DFT results

PBEsol predicts that PbSiAs$_{2}$ (R3m) has an atomic volume of 26.8 Å³ per atom.
PBE gives MgSc$_{2}$V$_{2}$Cd (Cmmm) (+1.6% (001) biaxial strain) an atomic volume of 19.7 Å³ per atom.
rev-vdW-DF2 predicts that Ga$_{2}$AlB$_{3}$N$_{6}$ (R3) has an atomic volume of 11.4 Å³ per atom.
When BN (F-43m) is measured, the volume is 5.91 Å³/atom (diffraction). rev-vdW-DF2 predicts that BN (Fmm2) has an atomic volume of 9.0 Å³ per atom.
PBEsol predicts that Ta$_{3}$WMo$_{4}$N$_{4}$ (P4mm) (-1.5% (001) biaxial strain) has an atomic volume of 11.9 Å³ per atom.
rigid-ion Morse (force field) gives ordered Sn$_{0.75}$Si$_{0.25}$O$_{2}$ (R$\bar{3}$) (-1% (0001) biaxial strain) an atomic volume of 10.1 Å³ per atom.
PBE gives Hf$_{2}$Ti$_{3}$SiCN$_{3}$ (Imm2) an atomic volume of 13.0 Å³ per atom.
PET-OMAD-S (machine-learned potential) gives Sn$_{3}$N$_{4}$ (P31c) an atomic volume of 16.9 Å³ per atom.
When YAu (Pm-3m) is measured, the volume is 22.54 Å³/atom (diffraction). PBEsol predicts that B2 YAu (Pm-3m) has an atomic volume of 22.4 Å³ per atom.
PBE gives FePtGe$_{2}$ (P2$_{1}$) (+1.2% (001) biaxial strain) an atomic volume of 15.1 Å³ per atom.
PBEsol gives BaPbTi$_{2}$O$_{6}$ (R3m) an atomic volume of 12.5 Å³ per atom.
PBEsol gives Ge3Si3N8 (Pm) (+0.5% uniaxial strain along [001]) an atomic volume of 11.6 Å³ per atom.
GFN1-xTB (tight binding) predicts that CuAu-ordered In$_{0.5}$Ga$_{0.5}$P (P$\bar{4}$m2) (-2% (001) biaxial strain) has an atomic volume of 23.6 Å³ per atom.
EAM (force field) predicts that Fe$_{5}$Co$_{2}$PtNi$_{2}$ (P4/mmm) (under 6 GPa) has an atomic volume of 11.2 Å³ per atom.
PET-OMat-S (machine-learned potential) predicts that TaSi$_{3}$C$_{2}$Ge$_{2}$ (Pm) (+1.6% strain applied along the [100] axis) has an atomic volume of 14.7 Å³ per atom.
MACE-MPA-0 (machine-learned potential) predicts that Ca$_{2}$ScTaO$_{6}$ (P4/mmm) has an atomic volume of 13.2 Å³ per atom.